PET-MAD-S 1.6+D3(BJ) (machine-learned potential) predicts that MgSn2Br6 (P-31m) has a formation energy per atom of -1.24 eV per atom.
r²SCAN predicts that the (110) surface of cubic cadmium sulfide (F-43m) (film thickness 6.2 Å) has an EA of 3.95 eV. In the lab, CdS (P63mc) shows an electron affinity of 4.8 eV (single crystal, photoemission).
PET-OMat-S (machine-learned potential) gives In2Ga3As5 (C2) a cell volume per atom of 26.0 Å^3/atom.
GGA-PBE gives the (110) surface of B2 TiCo (Pm-3m) (8.4 Å film) a work function of 4.07 eV.
r²SCAN predicts that the (100) surface of ZnO (P42/mnm) (5.5 Å film) has a calculated energy band gap of 1.82 eV. In experiments on bulk ZnO (P63mc), the band gap is 3.3 eV (298 K).
rev-vdW-DF2 predicts that a 2D sheet of PtTe (R-3m) (3 monolayers) has a density of states within about 0.2 eV of the Fermi energy of 0.505 states/eV per atom.
GGA-PBEsol gives the (11-20) surface of cadmium metaarsenate (CdAs2O6) (P-31m) (film thickness 7.3 Å) an E_vac − E_VBM of 7.67 eV.
GGA-PBEsol gives the (001) surface of KVSe2 (C2/c) (film thickness 10.4 Å) a density of states within about 0.2 eV of the Fermi energy of 0.863 states/eV per atom.